Simulation summary

[r2SCAN+rVV10] monoclinic C2H2F3KO4S in P21/c: dE_g/dP = 151 meV/GPa, computed volumetric deformation potential of the energy gap = -1.94 eV, computed derivative of the smallest direct gap with respect to ln V = -2.10 eV, bulk modulus = 12.9 GPa
[r2SCAN] K2TiSi6O15 in P-1: potassium 3p occupation number per atom = 6.0, barycentre of the filled part of the K 3p band referenced to the valence band edge E_v = -11.34 eV, titanium 3d occupation number per atom = 1.9, barycentre of the filled part of the Ti 3d band referenced to the valence band edge E_v = -3.19 eV, silicon 3p occupation number per atom = 0.9, barycentre of the filled part of the Si 3p band referenced to the valence band edge E_v = -4.83 eV
[r2SCAN] rhombohedral Ba4RuRe2O12 in R-3m: electron DOS effective mass = 3.7 m_0, N_c at room temperature = 1.8e+20 per cm³, energy separation to the next conduction band = 0.16 eV, effective mass of a hole (m*_h) = 1.9 m_0, valence-band density-of-states effective mass = 13 m_0, effective density of states for holes at room temperature = 1.1e+21 per cm³
[r2SCAN] tetragonal Sr2MnRh4Ge3 in P-4m2: germanium 4p occupation number per atom = 3.0, barycentre of the filled part of the Ge 4p band referenced to the Fermi energy = -3.44 eV
[r2SCAN+rVV10] rock-salt PbTe: ratio of bulk modulus to shear modulus = 1.63, longitudinal wave velocity = 3.17 km s⁻¹, transverse acoustic velocity = 1.84 km s⁻¹, average acoustic velocity = 2.04 km s⁻¹, θ_Debye = 187 K, amorphous limit of the lattice thermal conductivity = 0.36 W/m·K [experimental value: longitudinal speed of sound = 2910 m/s (300 K, ultrasonic pulse-echo), transverse speed of sound = 1610 m/s (300 K, ultrasonic pulse-echo), mean speed of sound = 1.924 km/s (ultrasonic pulse echo), Debye temperature = 125 K (cubic, single crystal)]
[r2SCAN+rVV10] monoclinic Sr2ZnSnN in P21/m: nitrogen 2p occupation number per atom = 4.8, barycentre of the filled part of the N 2p band referenced to the Fermi energy = -1.71 eV
[r2SCAN+rVV10] triclinic C17H14BrNO4 in P-1: nearest-neighbour bond length d(H–O) = 0.97 Å, nearest-neighbour bond length d(H–N) = 1.01 Å, nearest-neighbour bond length d(C–H) = 1.08 Å, nearest-neighbour bond length d(C–O) = 1.22 Å, nearest-neighbour bond length d(C–N) = 1.37 Å, minimum C–C interatomic distance = 1.38 Å
[r2SCAN] cubic TiFe4Au in F-43m: site-projected magnetic moment of Ti = -1.20 Bohr magnetons, site-projected magnetic moment of Fe = 2.68 Bohr magnetons, site-projected magnetic moment of Au = 0.07 Bohr magnetons
[r2SCAN] YPdZnGa2 in I-4m2: C_abs/V of a small sphere in water (400–700 nm) = 26 μm²/μm³, C_abs/V of a small sphere in water (700–1350 nm) = 5.1 μm²/μm³
[r2SCAN shifted to the HSE06 gap] KNa2Pu2O7 in Cmcm: static index of refraction (electronic only) = 2.20, optical dielectric constant = 4.84, n(589 nm) = 2.51, zero-frequency electronic birefringence Δn(0) = 0.224, birefringence at 589 nm = 0.536, optical absorption edge at 1 μm⁻¹ (direct transitions only) = 2.32 eV
[r2SCAN] rhombohedral Cm2SeF4 in R-3m: V_zz(Se) = -1.41 ×10²¹ V/m², asymmetry parameter of the electric field gradient at Se = 0.00
[r2SCAN+U] monoclinic Ba6Co7F26 in Cm: depth of the other spin channel's band edge below the valence band maximum = 0.05 eV, conduction band edge splitting ΔE_c between spin channels = 0.28 eV
[r2SCAN] orthorhombic LaPtZn in Pnma: Zn quadrupolar coupling constant C_Q (absolute value) = 6.24 MHz, highest nuclear quadrupole resonance frequency of zinc = 1.66 MHz
[r2SCAN] rhombohedral Pd2PtAu in R-3m: mean atoms-in-molecules (AIM) charge on Pd = 0.08 e, mean atoms-in-molecules (AIM) charge on Pt = -0.09 e, mean atoms-in-molecules (AIM) charge on Au = -0.06 e
[r2SCAN+rVV10] Ba2BeNpS5 in Cmc21: abs(m_spin) on Np (SOC) = 2.73 Bohr magnetons
[HSE06] orthorhombic CaCo2SbN in Cmcm: computed E_g = 0.0 eV
[r2SCAN] orthorhombic YMg5Rh2 in Immm: incompressibility = 66 GPa
[r2SCAN+rVV10] monoclinic HgAs2 in C2/m: imaginary dielectric function ε_2 (interband only) at 3 eV = 18, imaginary dielectric function ε_2 (interband only) at 5 eV = 9.4
[r2SCAN] ZrMoGa in Imma: real relative permittivity (n² − k²) at 633 nm = -2.6, optical dielectric constant (imaginary part, 633 nm) = 27
[r2SCAN+rVV10] rhombohedral RbTl2ScBr6 in R-3: in-plane (ab) electron effective mass = 4.2 m_0, electron effective mass along the c axis = 3.0 m_0
[r2SCAN] monoclinic Sr4RhSb in C2/c: resistivity–mean free path product along the worst axis = 95.2 ×10⁻¹⁶ Ω m², degree of transport spin polarisation = 17 %
[r2SCAN] orthorhombic La2ZnScS5 in Cmc21: Bader volume averaged over La sites = 21.0 Å3, Bader volume averaged over Zn sites = 12.2 Å3, Bader volume averaged over Sc sites = 10.5 Å3, Bader volume averaged over S sites = 25.9 Å3
[r2SCAN] tetragonal Ba2AgO2F2 in I4/mmm: imaginary dielectric function ε_2 (interband only) at 0.5 eV = 0.00, imaginary dielectric function ε_2 (interband only) at 0.75 eV = 0.00, imaginary dielectric function ε_2 (interband only) at 1 eV = 0.05, imaginary dielectric function ε_2 (interband only) at 1.25 eV = 0.17, imaginary dielectric function ε_2 (interband only) at 1.5 eV = 0.15, imaginary dielectric function ε_2 (interband only) at 2 eV = 0.56
[r2SCAN] monoclinic La6Ir3Au2 in C2/m: unscreened Drude plasma energy = 2.28 eV, smallest principal value of unscreened ħω_p = 2.02 eV, lowest plasmon energy ħω_pl = 11.06 eV, plasmonic quality factor −ε_1/ε_2 at 633 nm = 0.46, α_s (opaque sample) = 46 %, luminous transmittance of a 10 nm thick film = 45 %
[HSE06] MgMnSnCl6 in P-31c: computed minimum direct band gap = 4.15 eV, computed E_g (with SOC) = 3.94 eV
[r2SCAN] RuIrGaGe in F-43m: unscreened Drude plasma energy = 4.37 eV, lowest plasmon energy ħω_pl = 20.94 eV, α_s (opaque sample) = 44 %, luminous transmittance of a 10 nm thick film = 27 %, average interband dielectric loss factor ε″ over the 800–2500 nm band = 33
[r2SCAN] TiTaNiAu in P4mm: unscreened Drude plasma energy = 4.30 eV, smallest principal value of unscreened ħω_p = 3.24 eV, lowest plasmon energy ħω_pl = 13.35 eV, α_s (opaque sample) = 43 %, luminous transmittance of a 10 nm thick film = 15 %, hyperbolic bandwidth = 0.02 eV
[r2SCAN] YHf2NiCu2Al3 in Amm2: resistivity–mean free path product along the worst axis = 21.1 ×10⁻¹⁶ Ω m²
[r2SCAN+rVV10] tetragonal Ba2YPd3Sb4 in P-4m2: imaginary dielectric function ε_2 (interband only) at 3 eV = 11, imaginary dielectric function ε_2 (interband only) at 5 eV = 8.3
[r2SCAN] orthorhombic YZr3 in Pmmn (remark: metallic, and in good metals electrons carry most of the heat): ratio of bulk modulus to shear modulus = 1.89, longitudinal wave velocity = 4.70 km s⁻¹, transverse acoustic velocity = 2.62 km s⁻¹, average acoustic velocity = 2.91 km s⁻¹, θ_Debye = 295 K, amorphous limit of the lattice thermal conductivity = 0.64 W/m·K
[r2SCAN] orthorhombic NaNbON in Pbcm: nearest-neighbour bond length d(Nb–O) = 1.88 Å, nearest-neighbour bond length d(Nb–N) = 2.02 Å, nearest-neighbour bond length d(Na–O) = 2.28 Å
[r2SCAN] hexagonal Y2PtSi3 in P6/mmm: R(450 nm) = 46 %, R(550 nm) = 50 %, R(633 nm) = 52 %, R(650 nm) = 52 %